formula & symmetry & case & expt. & theory & remark & result \\
\hline
monoclinic In$_{3}$GaSe$_{4}$ & Pm, No. 6 & - & - & SevenNet-0+D3(BJ) (machine-learned potential) & - & G$_{VRH}$ 12.99 GPa; Young's modulus (Voigt–Reuss–Hill average) 34.32 GPa; isotropic Poisson ratio (VRH) 0.321 \\
Cd5ZnS2Te4 & P1 & P substituting for Te (site 3 of 4), 1 in 8 & - & optB88-vdW & doubtful: it includes the strain energy of another functional's geometry & ΔE$_{sub}$ 1.23 eV \\
orthorhombic Rh$_{7}$Si & Pmm2, No. 25 & - & - & r²SCAN & - & mean atomic volume 13.6 Å^3/atom \\
Na2TlAs & P21/m & (010) surface, 6.8 Å film & - & r2SCAN+D4 & - & valence band maximum below the vacuum level 3.64 eV \\
antiperovskite Co$_{3}$AlC & - & Si-on-Al substitution (SiAl), 12.5% Si doping & - & optB86b-vdW & - & DOS near E$_{F}$ (about ±0.4 eV) 0.756 states/eV per atom \\
1T-VBr$_{2}$ & - & sheet, number of layers: 2 & - & HSE06+D3 & not the ground state & maximum local spin moment 2.697 μB \\
hexagonal MgO & P6$_{3}$mc, No. 186 & (11$\bar{2}$0)-oriented surface, 8.1 Å slab & bulk MgO (rock-salt, Fm-3m): band gap = 7.8 eV (approximate) & HSE03 & - & calculated energy band gap 4.21 eV \\
orthorhombic Ba$_{2}$CuO$_{3}$ & Immm, No. 71 & As-on-Cu substitution (AsCu), substitution level 1/5 & - & AM05 & doubtful: it includes the strain energy of another functional's geometry & ΔE$_{sub}$ -0.40 eV \\
orthorhombic TaMn$_{4}$Cr & Amm2, No. 38 & - & - & PBEsol & - & DOS near E$_{F}$ (about ±0.4 eV) 1.112 states/eV per atom; spin polarization around the Fermi energy 35.05 %; maximum local spin moment 2.332 μB; alloy formation enthalpy from the Cmmm parent compounds TaCr$_{5}$ and TaMn$_{5}$ -32.88 meV atom⁻¹ \\
AgCu3 & P4/mmm & neutral Cu vacancy (next to 4 Ag and 8 Cu), 32-atom cell & - & HSE06 & - & DOS near E$_{F}$ (about ±0.4 eV) 0.235 states/eV per atom \\
monoclinic Ca$_{2}$YAu$_{3}$ & C2/m, No. 12 & Hf-on-Y substitution (HfY), substitution level 1/4 & - & HISS & - & DOS near E$_{F}$ (about ±0.4 eV) 0.479 states/eV per atom \\
monoclinic Gd2O3 & C2/m & Ta substituting for Gd (site 1 of 3), 1 in 12 & Gd2O3 (C2/m): optical gap = 5.1 eV (roughly, at an unstated temperature, by electron energy-loss spectroscopy, on a thinned polycrystal) & r²SCAN & doubtful & calculated widest band gap in the vicinity of the Fermi level 3.217 eV; calculated E$_{gap}$ (HOMO-LUMO) 0.124 eV \\
rhombohedral Ba$_{2}$LaTaO$_{6}$ & R$\bar{3}$, No. 148 & Sr-on-Ta substitution (SrTa), substitution level 1/4 & - & WC & - & calculated widest band gap in the vicinity of the Fermi level 2.860 eV; calculated E$_{gap}$ (HOMO-LUMO) 0.046 eV \\
tetragonal Zr$_{2}$PtNi$_{3}$Si$_{4}$ & P$\bar{4}$m2, No. 115 & neutral Si on the Pt site (SiPt), periodic cell with 40 atoms & - & PBEsol & - & DOS near E$_{F}$ (about ±0.4 eV) 0.409 states/eV per atom \\
rhombohedral V$_{3}$N$_{2}$ & R$\bar{3}$c, No. 167 & - & - & r²SCAN & - & cell length a 4.859 Å; c-axis length 14.25 Å; ρ$_{calc}$ 6.182 g/cm3; average nearest-neighbor distance ⟨d$_{NN}$⟩ 1.963 Å; shortest interatomic distance 1.963 Å \\
chalcopyrite CdSiAs$_{2}$ & I$\bar{4}$2d, No. 122 & Ru-on-Si substitution (RuSi), substitution level 1/8 & - & r²SCAN & - & cell length a 5.914 Å; c-axis length 10.98 Å; mean dopant-site bond length (CN = 4) 2.353 Å; change in average atomic volume 0.140 % \\